DFT results

Compound; Space group; System; experimental value; Functional; Remark; Highest optical phonon frequency at Γ [cm-1]
NiAs-type aluminum phosphide; P63/mmc; under biaxial strain of +0.5% in the (0001) plane; -; r2SCAN; without LO-TO splitting; 457
NaYbSe2; R-3m; -; highest zone-centre phonon = 172.8 cm⁻¹ (single crystal, 3.3 K, Raman); PBE; without LO-TO splitting; 182